[DFT (r2SCAN)] ordered InP₀.₅Sb₀.₅ (space group R3̄m), (112̄0) surface plane, 6.0 Å thick film: work function = 4.2 eV
[r2SCAN+rVV10] PdNiInSb (space group Pmn21), (100) surface, 3.6 Å film: work function = 4.4 eV
[WC] W2MoGeSi5 (space group Cm), (010) surface, 9.2 Å film: work function = 4.4 eV
[DFT-PBEsol] RuIr (space group P4/mmm), (110) surface, 7.6 Å film: work function = 5.4 eV
[DFT-PBE] fluorite-type cobalt disilicide (space group Fm3̄m), (110) surface plane, 5.6 Å thick film: work function = 4.9 eV [lab value: CoSi2 (Fm-3m): work function 4.62 eV (polycrystal)]
[DFT (LDA)] Si2CGe (space group Pmn21), (100) surface, 11.7 Å film: work function = 5.0 eV
[rev-vdW-DF2] WMo (space group Cmmm), (010) surface, 8.9 Å film: work function = 4.9 eV
[optB86b-vdW] B20 CoGe (space group P213), (001) surface, 13.9 Å film: work function = 4.7 eV
[r2SCAN+rVV10] In₂AsBi, 2D sheet (remark: doubtful): work function = 4.3 eV
[DFT (LDA)] hexagonal close-packed zinc metal, (112̄0) surface plane, 9.2 Å thick film: work function = 4.4 eV [lab value: Zn (P63/mmc): work function 4.33 eV (relatively uncertain value, photoemission)]
[DFT-PBE] fcc scandium, (111) surface plane, 8.1 Å thick film: work function = 3.6 eV [lab value: Sc (P63/mmc): work function 3.5 eV]
[DFT-PBE] TaW (space group Cmmm), (010) surface, 13.8 Å film: work function = 4.8 eV
[PBE+D3(BJ)] BVCGe (space group R3m), 2D sheet, N = 3 layers (remark: doubtful): work function = 6.2 eV
[DFT-PBE] Sn₅Sb (space group Cm), (010) surface plane, 12.1 Å thick film: work function = 4.1 eV
[DFT-PBE] Sc₂S₂Se (space group I4̄m2), (100) surface plane, 5.7 Å thick film: work function = 5.4 eV
[DFT (r2SCAN)] TaNbC2 (space group R-3m), (10-10) surface, 3.6 Å film: work function = 3.6 eV
[DFT (r2SCAN)] delta′-niobium(III) nitride, (101̄0) surface plane, 7.7 Å thick film: work function = 3.6 eV [lab value: NbN (phase not stated): work function 3.92 eV]
[DFT (r2SCAN)] Be2YNbSi2 (space group P-3m1), (11-20) surface, 5.6 Å film: work function = 4.3 eV
[PBE+D3(BJ)] CuSnO₂ (space group P4mm), 2D sheet, N = 4 layers (remark: doubtful): work function = 5.1 eV
[DFT (r2SCAN)] IrPtAu₂ (space group P6̄m2), (112̄0) surface plane, 4.1 Å thick film: work function = 5.0 eV
[DFT (r2SCAN)] Fe6Co5Ni (space group Cmmm), (010) surface, 11.9 Å film: work function = 4.9 eV
[DFT-PBE] LiLaVO4 (space group P4/nmm), (100) surface, 7.6 Å film: work function = 2.8 eV
[DFT-PBEsol] WRuO₄ (space group Cmmm), (100) surface plane, 6.8 Å thick film: work function = 5.7 eV
[DFT-PBEsol] germanium(II) telluride (GeTe), substitutional Ga on the Ge site (Ga_Ge) in a sheet, Ga doping level: 12.5% (remark: doubtful): work function = 4.2 eV
[DFT (r2SCAN)] Ti₃CoPd₂Ge₃ (space group Amm2), (010) surface plane, 11.5 Å thick film: work function = 3.9 eV
[DFT (r2SCAN)] cobalt metal (Co) (space group Fm3̄m), (001) surface plane, 19.1 Å thick film: work function = 4.4 eV [lab value: Co (fcc, Fm-3m): work function 5 eV]
[DFT-PBEsol] Co₃Al₄ (space group Cm), (010) surface plane, 4.1 Å thick film: work function = 4.3 eV
[DFT-PBE] iron palladium (FePd) (space group R3̄m), (101̄0) surface plane, 6.3 Å thick film: work function = 4.7 eV
[DFT (r2SCAN)] TiNbN₂ (space group I4₁/amd), (001) surface plane, 4.3 Å thick film: work function = 2.7 eV
[DFT (r2SCAN)] TiNiGe2 (space group Pmn21), (100) surface, 3.9 Å film: work function = 4.6 eV
[DFT (LDA)] B2 LiAg, (110) surface plane, 6.7 Å thick film: work function = 3.8 eV
[DFT (LDA)] dinickel phosphide (Ni₂P) (space group P6̄2m), (101̄0) surface plane, 15.1 Å thick film: work function = 5.1 eV